DFT results

* Fe2MoO4 [Imma]: r2SCAN+U E_form -1.7 eV/atom
* PrMn₂SiC [Cmcm]: GGA-PBE E_form -0.4 eV/atom
* KMoO₃ [Pm3̄m]: r2SCAN+U E_form -2.1 eV/atom
* Pr₂NiCrO₆ [P2₁/c]: r2SCAN+U E_form -2.8 eV/atom
* TlSnF3 [R-3]: r2SCAN+rVV10 E_form -2.2 eV/atom
* ScBe₂CN [P3m1]: r²SCAN E_form -1.0 eV/atom
* Na₂MgGeO₄ [Pc]: r2SCANh E_form -2.2 eV/atom
* Tl₂YAgTe₃ [P2₁/m]: r2SCAN+rVV10 E_form -0.8 eV/atom
* NaCaBe₂F₇ [Pna2₁]: r2SCAN0 E_form -3.7 eV/atom
* Mn3Sn [Cmcm]: r²SCAN E_form 0.0 eV/atom
* Tl2Te3 [C2/c]: r2SCAN+rVV10 E_form -0.2 eV/atom; vs observed: formation enthalpy = -90.2 kJ/mol (at 298 K, by electromotive force measurements)
* Mn₂O₃ [Pmma]: r²SCAN E_form -2.0 eV/atom; vs observed: Mn2O3 (phase not stated): formation enthalpy = -959.8 kJ/mol (298 K)
* TiMoBr₆ [F222]: r2SCAN+rVV10 E_form -1.1 eV/atom
* Sr2HfGeO6 [C2/m]: HSE06+D3 E_form -3.0 eV/atom
* LaIn₇ [P4/mmm]: r²SCAN E_form -0.2 eV/atom
* KOs₂O₆ [I4₁22]: r2SCAN+rVV10 E_form -1.3 eV/atom